Calculated properties

We ran r2SCAN on Mg2Hg2SSeTe2 in Cmm2 (on the lattice of Cd2Hg2SSeTe2) and found that its computed band gap is 0.7 eV.
When Ru3Nb (phase not stated) is measured, the band gap is 0 eV (a metal, no gap). When Ru3Nb in P6_3/mmc is calculated with optB88-vdW, the computed band gap is 0.0 eV.
When CaMnSe2O8 in C2/m is calculated with PBEsol, the computed band gap is 1.0 eV.
In experiments on unstrained CeO2 (Fm-3m), the band gap is 3.2 eV (bulk). When ceria (CeO2) in Fm-3m (ε_biax = -1% in the (001) plane) is calculated with HSE06, the computed band gap is 3.5 eV.
When CuCrSi2Te6 in R3 is calculated with HSE06+D3(BJ), the computed band gap is 0.0 eV.
We ran evGW0@PBEsol on AuRb3Br2 in Immm and found that its computed band gap is 5.8 eV.
Experimentally, unstrained MgSiAs2 (I-42d) has a band gap of 1.83 eV. When chalcopyrite MgSiAs2 ([001], [100] shear strain component = +5.4%) is calculated with HSE06, the computed band gap is 1.7 eV.
When ordered HgAs0.25P1.75 in P1 is calculated with HSE06, the computed band gap is 1.7 eV.
We ran GW (G0W0@HSE06) on TlKSe3 in Cmc2_1 and found that its computed band gap is 1.6 eV.
We ran sX-LDA on GaAlPBi in Pmm2 (at the lattice parameters of GaAlPSb) (remark: doubtful: the gap is so narrow that the bands may be crossed or inverted) and found that its computed band gap is 0.1 eV.
We ran r2SCAN on tetragonal scheelite VBiO4 in I4_1/a (ε_biax = -2% in the (001) plane) and found that its computed band gap is 2.4 eV.
When MgBaTe2 in R-3m is calculated with B3PW91, the computed band gap is 2.5 eV.
We ran HSE06 on AgRuTiY in P4mm and found that its computed band gap is 0.0 eV.
We ran N12-SX on TiHf2Se3Te3 in P3m1 (at a pressure of 0.5 GPa) and found that its computed band gap is 0.0 eV.
We ran AM05 on ordered CaS0.5Te0.5 in R3m and found that its computed band gap is 1.3 eV.
When RbZn2AlS4 in I-42m is calculated with DSH, the computed band gap is 3.2 eV.
When InAgSSe in Cc is calculated with HSE06, the computed band gap is 1.2 eV.
When 2H-TaS2 in P6_3/mmc (ε_biax = -1.5% in the (0001) plane) is calculated with MS1, the computed band gap is 0.0 eV.
We ran HISS on TiNbS4 in P-1 and found that its computed band gap is 0.0 eV.
When ordered MgHf0.5Ti0.5N2 in P2/m (+1.5% strain along [001], no Poisson relaxation) is calculated with PBEsol, the computed band gap is 0.6 eV.
We ran HSE06 on CoRuZrSc in P4mm (ε_biax = +2.4% in the (100) plane) and found that its computed band gap is 0.0 eV.
We ran HSE06 on B4P3N in Imm2 (+3% biaxial (010) strain at constant perpendicular cell length) and found that its computed band gap is 0.9 eV.
When SnPb3Te4 in Pm-3m is calculated with r²SCAN+rVV10 (remark: doubtful: the gap is so narrow that the bands may be crossed or inverted), the computed band gap is 0.1 eV.
When MgHgZnSe3 in P3m1 (-3% biaxial strain in the (11-20) plane, other dimensions held) is calculated with AM05, the computed band gap is 0.4 eV.
In experiments on unstrained SnCa2 (Pnma), the band gap is 0.9 eV (298 K). When cubic SnCa2 in Fm-3m (uniaxially strained by +2% along [001]) is calculated with PBEsol+SOC, the computed band gap is 0.5 eV.
When NiCN2 in R-3m (ε_biax = -3% in the (0001) plane) is calculated with r2SCAN (remark: doubtful: two programs disagree under PBEsol), the computed band gap is 1.3 eV.
When Li2AgBiBr6 in R3 (+1% biaxial strain in the (0001) plane) is calculated with HSE06, the computed band gap is 3.6 eV.
When RbNa2CuO2 in I4/mmm is calculated with HSE06, the computed band gap is 3.3 eV.
Experiment gives unstrained ZnSe (F-43m) a band gap of 2.58 eV (298 K, direct). When zinc-blende ZnSe in F-43m (+1.5% uniaxial strain along [110]) is calculated with HSE06, the computed band gap is 2.4 eV.
We ran PBEsol on Ru2YAsSi in I4mm and found that its computed band gap is 0.0 eV.
We ran HSE06 on TaNb2HfN4 in P3m1 and found that its computed band gap is 0.0 eV.
We ran HSE06+D3(BJ) on ZrIBr2 in Ama2 (remark: doubtful) and found that its computed band gap is 0.8 eV.